Calculated properties

orthorhombic Ta5V in Cmmm, No. 65 was studied in rev-vdW-DF2, where its volume per atom equals 17.2 Å^3/atom. Within DFT (PBEsol), orthorhombic CuAl5 in Pmmm, No. 47 is found to have a volume per atom of 15.2 Å^3/atom. Within r2SCAN+rVV10, rhombohedral ScGaN2 in R-3m, No. 166 (-1% strain applied along the [0001] axis) is found to have a volume per atom of 10.3 Å^3/atom. orthorhombic Na3PS4 in Pmn2_1, No. 31 was studied in r2SCAN meta-GGA, where its volume per atom equals 25.8 Å^3/atom. Measurements on Na3PS4 (P-421c) find a volume of 21.44 Å³/atom (300 K, diffraction). Within DFT (PBEsol), AlB6N4P3 in R3m is found to have a volume per atom of 9.0 Å^3/atom. Within DFT (PBEsol), CuSn2 in Fm-3m is found to have a volume per atom of 21.7 Å^3/atom. Within optB88-vdW, rhombohedral Mg2SeTe in R-3m, No. 166 (+0.5% strain applied along the [1-100] axis) is found to have a volume per atom of 24.2 Å^3/atom. Within PET-OMat-S (machine-learned potential), orthorhombic CdZnHg2STe3 in Amm2, No. 38 ((001) plane strained biaxially by -0.8%) is found to have a volume per atom of 32.0 Å^3/atom. Within MACE-MPA-0 (machine-learned potential), hexagonal Hf2TiN in P6_3/mmc, No. 194 is found to have a volume per atom of 16.3 Å^3/atom. CdHgTe2 in R3m was studied in HISS, where its volume per atom equals 34.7 Å^3/atom. Within r2SCAN meta-GGA, V2Fe in P-3m1 is found to have a volume per atom of 11.9 Å^3/atom. Within DFT (PBEsol), rhombohedral MgLaPdAg in R3m, No. 160 is found to have a volume per atom of 22.2 Å^3/atom. Within DFT (PBEsol), cubic Fr2LuAgBr6 in Fm-3m, No. 225 (-0.75% strain applied along the [110] axis) is found to have a volume per atom of 33.6 Å^3/atom. Within HSE06 hybrid DFT, orthorhombic CsRb2NaF4 in Imm2, No. 44 is found to have a volume per atom of 22.3 Å^3/atom. B8 AlAs ((0001) plane strained biaxially by +1.2%) was studied in SCAN, where its volume per atom equals 18.4 Å^3/atom. In experiments on unstrained AlAs (F-43m), the volume is 22.67 Å³/atom (diffraction). Within HSE06 hybrid DFT, Ir2In2B in Immm is found to have a volume per atom of 15.8 Å^3/atom.